{"compound": "Ge2SSe", "system": "atomically thin sheet", "method": "DFT (PBEsol)", "mean distance to the nearest neighbour [Å]": 2.418, "height between the outermost atoms [Å]": 2.538, "lattice constant a [Å]": 3.907, "mean distance from the Ge site to its first shell of neighbours [Å]": 2.648}
{"compound": "MnP-type iridium monosilicide", "system": "under 10 GPa pressure", "measured": "IrSi (Pnma): a = 5.546 Å (powder, on the paper's own axes); IrSi (Pnma) at ambient pressure: density = 13.065 g/cm³ (X-ray)", "method": "r2SCAN meta-GGA", "lattice constant a [Å]": 5.508, "lattice constant b [Å]": 3.153, "lattice constant c [Å]": 6.266, "density [g/cm³]": 13.45, "mean distance to the nearest neighbour [Å]": 2.390, "shortest distance from Si to its first shell of neighbours [Å]": 2.390}